Simulation summary

trigonal Cu$_2$O$_6$SnZn$_3$ (P31m)
functional: DFT-r2SCAN
formation energy: -1.21 eV atom⁻¹

tetragonal Co$_2$Ru$_3$ (I4/mmm), ε = +2.4% along [001], all other strain components zero
functional: DFT-r2SCAN
remark: doubtful: it relaxed to a cell whose proportions differ from the given one's by over 8%
density of states N(E) averaged over approximately E$_F$ ± 0.2 eV: 1.028 states/eV per atom
electron spin polarization in an energy window around E$_F$: -23.63 %
largest on-site spin moment: 2.071 μ_B
orbital magnetic moment of the most magnetic element: 0.083 μ_B
strain energy E$_s$: 7.925 meV atom⁻¹
stress along the uniaxial loading direction (positive for tension): 7.933 GPa

MoO3-II (P21/m), -1.5% uniaxial strain along [100]
functional: r2SCAN+rVV10
a: 3.844 Å
cell parameter along the b axis: 3.696 Å
unit-cell parameter c: 7.079 Å
density ρ: 4.889 g cm⁻³
nearest-neighbor distance averaged over all atoms: 1.761 Å
d$_{min}$(Mo–first shell): 1.673 Å
experiment: MoO3 (P21/m): a = 3.954, b = 3.687, c = 7.095 Å (on the paper's own axes); unstrained MoO3 (orthorhombic, Pnma): density = 4.71 g/cm³

rhombohedral As$_2$CdRb$_4$ (R$\bar{3}$m), in the K$_4$CdAs$_2$ lattice
functional: PET-OMAD-S+D3(BJ) (machine-learned potential)
incompressibility: 26 GPa

RhCo7 (P-6m2)
functional: DFT-HSE06
calculated energy gap: 0.00 eV

orthorhombic Ru$_{10}$TaTi (Pmmm)
functional: SevenNet-0 (machine-learned potential)
average volume per atom: 14.6 Å³ per atom

Pt2AgNiSi4 (Pm), -1.5% biaxial strain in the (001) plane
functional: DFT-r2SCAN
density of states N(E) averaged over approximately E$_F$ ± 0.2 eV: 0.301 states/eV per atom
strain energy E$_s$: 4.344 meV atom⁻¹
mean in-plane stress (negative in compression): -3.044 GPa

tetragonal Ca$_3$Ga$_2$O$_6$ (I4/mmm)
functional: TASK
optical reflectivity at a wavelength of 589 nm: 8.178 %
refractive index at 589 nm: 1.801
589 nm extinction coefficient: 0.000
refractive index at 193 nm: 2.062
193 nm extinction coefficient: 0.187

monoclinic Hg$_3$S$_5$Zn$_2$ (Cm)
functional: AM05
calculated energy gap: 0.57 eV

tetragonal Ni$_7$V (I4/mmm)
functional: SevenNet-l3i5 (machine-learned potential)
remark: without LO-TO splitting
highest-frequency Γ mode without LO–TO splitting: 287 1/cm

cubic BiLi (Pm$\bar{3}$m)
functional: DFT (LDA)
formation energy: -0.41 eV atom⁻¹

SrLu2HfO6 (R-3), on the lattice of SrLa2HfO6
functional: LAK
hole conductivity effective mass (directional harmonic mean): 1.540 mₑ

monoclinic BaCaN$_4$ (C2)
functional: DFT-HSE06
density of states N(E) averaged over approximately E$_F$ ± 0.2 eV: 0.325 states/eV per atom

tetragonal Fe$_2$MnPdPt$_2$ (P4/mmm), in the MnFe$_2$Pt$_2$Ni lattice
functional: DFT-r2SCAN
nearest-neighbor distance averaged over all atoms: 2.624 Å
Pd-site bond length averaged over the 12 nearest neighbours: 2.661 Å

rhombohedral IrNi$_3$Ti$_4$ (R$\bar{3}$m), biaxially strained by +0.8% in the (0001) plane
functional: PET-OMat-S (machine-learned potential)
strain energy E$_s$: 1.334 meV atom⁻¹
mean in-plane stress (negative in compression): 1.911 GPa

MnCo2Pt4Ni (P2/m)
functional: DFT-PBEsol
Mn-site bond length averaged over the 12 nearest neighbours: 2.654 Å

orthorhombic Br$_4$CN$_2$S$_3$ (Pna2$_1$)
functional: DFT (LDA)
electron effective mass m*: 5.31 mₑ

HfTaNb2Ni4Si8 (I4mm), spins ferromagnetic
functional: optB88-vdW
density of states N(E) averaged over approximately E$_F$ ± 0.4 eV: 0.581 states/eV per atom
largest on-site spin moment: 0.000 μ_B

triclinic AsBiMnO$_5$ (P$\bar{1}$)
functional: SevenNet-l3i5 (machine-learned potential)
average volume per atom: 14.6 Å³ per atom

rhombohedral Hg$_2$Mg$_2$STe$_3$ (R3m)
functional: SevenNet-l3i5 (machine-learned potential)
incompressibility: 34 GPa

cubic neptunium monosulfide (Fm$\bar{3}$m), (001)-plane biaxial strain: +2.4%, cell clamped out of plane
functional: DFT-HSE06
remark: doubtful: the cells may be in different spin or electronic states, so their differences needn't come from the stated change
density of states N(E) averaged over approximately E$_F$ ± 0.2 eV: 0.449 states/eV per atom
electron spin polarization in an energy window around E$_F$: 15.15 %
largest on-site spin moment: 3.672 μ_B
strain energy E$_s$: -189.6 meV atom⁻¹
mean in-plane stress (negative in compression): 0.567 GPa
experiment: unstrained NpS (NaCl type, Fm-3m): ordered moment = 0.9 μB (for Np)

tetragonal Cd$_3$SSe$_3$Sn (I4mm)
functional: DFT-PBEsol
average volume per atom: 22.4 Å³ per atom

TaW3S5Te3 (P3m1)
functional: HSE06+D3(BJ)
remark: doubtful: it includes the strain energy of another functional's geometry
formation energy: -0.67 eV atom⁻¹

Ta7Cu6 (R-3m), +1.5% biaxial strain in the (0001) plane, other dimensions held
functional: PET-MAD-S 1.6 (machine-learned potential)
strain energy E$_s$: 8.669 meV atom⁻¹
mean in-plane stress (negative in compression): 5.960 GPa

Sr2OTe (P4/nmm), at 8 GPa
functional: evGW0@r2SCAN
calculated energy gap: 3.01 eV

trigonal Cs$_2$F$_6$Fe (P$\bar{3}$m1), collinear AFM, moments changing sign from one (10$\bar{1}$0) plane to the next
functional: DFT-PBEsol
average volume per atom: 17.8 Å³ per atom

TmCuGe (P63mc)
functional: DFT-r2SCAN
remark: doubtful
density of states N(E) averaged over approximately E$_F$ ± 0.2 eV: 1.874 states/eV per atom
electron spin polarization in an energy window around E$_F$: -83.84 %
largest on-site spin moment: 1.610 μ_B

PbCd4S3Se2 (Imm2)
functional: DFT-HSE06
electron effective mass m*: 0.23 mₑ

triclinic C$_{26}$H$_{26}$Br$_2$N$_2$S$_3$ (P$\bar{1}$)
functional: PBEsol+D3(BJ)
remark: doubtful: it includes the strain energy of another functional's geometry
formation energy: -0.03 eV atom⁻¹

ZrTeFI (R3m), R3m order with 40% unlike pairs
functional: DD-r2SCANH
calculated energy gap: 1.64 eV

trigonal strontium metaniobate (P$\bar{3}$1m), at 7.5 gigapascals
functional: MACE-MPA-0 (machine-learned potential)
average volume per atom: 14.0 Å³ per atom
experiment: SrNb2O6 (P21/c) at ambient pressure: volume = 13.18 Å³/atom (diffraction)

rhombohedral Br$_6$CaCr (R$\bar{3}$)
functional: DFT (LDA)
formation energy: -1.50 eV atom⁻¹